Computed values

rhombohedral Sn3Ge3As8 (space group R3), -3% uniaxial strain parallel to [0001] by DFT (PBE) -> ⟨ε⊥⟩ 0.935 %
tetragonal Rb2PbSnBr6 (space group P4/mmm) by revPBE+D3(BJ) -> CBM effective mass 0.16 m0
BiSbSe3, ultrathin sheet, strained +4.8% along both in-plane axes by DFT-LDA (remark: doubtful) -> ionisation energy 6.20 eV
2H-AlP by rSCAN -> atomic volume 20.4 Å^3/atom
tetragonal Ca2ZrTiO6 (space group I4/m) by GW (G0W0 from PBE) -> computed VBM–CBM gap 4.50 eV
Al3GaSb4 (space group P-43m) by PBE+SOC -> computed VBM–CBM gap 0.19 eV
tetragonal MgPd2Sn2 (space group P4/nmm) by DFT (PBEsol) -> calculated density 7.721 g/cm³, nearest-neighbor distance averaged over all atoms 2.731 angstrom, length of lattice vector a 4.035 angstrom, cell parameter along the c axis 12.54 angstrom, mean distance between the magnesium site and the 16 closest atoms 3.444 angstrom
rhombohedral Sn3Ge3N8 (space group R-3m) by PBE+D3(BJ) -> computed VBM–CBM gap 0.92 eV
trigonal PtNiAl3 (space group P3m1), pressure: 8 GPa by DFT (r2SCAN) -> atomic volume 14.1 Å^3/atom
rhombohedral Pb3Ge2Te5 (space group R-3m), ε_biax = +2% in the (10-10) plane by PET-OMat-S (machine-learned potential) -> atomic volume 32.6 Å^3/atom
Suzuki phase Li6MgF8, ε_biax = +1% in the (110) plane by HSE06@PBE -> computed direct gap Eg,dir 10.60 eV
rhombohedral Cd2SeS (space group R3m) by SevenNet-0 (machine-learned potential) -> total-energy difference E − E(ordered P-4m2) 2.645 meV per atom
cubic Ba2BiTaO6 (space group Fm-3m), uniaxial strain ∥ [001]: +1.5%, transverse dimensions constant by DFT (PBEsol) -> CBM effective mass 0.63 m0
orthorhombic MnSiN2 (space group Pna21) by PBE0 -> computed VBM–CBM gap 4.81 eV [observed: band gap = 3.5 eV (powder, diffuse reflectance)]
Ag2CuNbO4 (space group P-6m2), on the lattice of Na2CuNbO4 by AM05 (remark: doubtful) -> density of states within about 0.2 eV of the Fermi energy 0.315 states/eV per atom
trigonal Ga4Se3S (space group P3m1), +1% uniaxial strain parallel to [1-100] by PBE+D3(BJ) -> direction-averaged hole mass mh (harmonic mean) 0.237 m0, strain energy Es 0.549 meV per atom, applied uniaxial stress (σ > 0 for tension) 0.850 GPa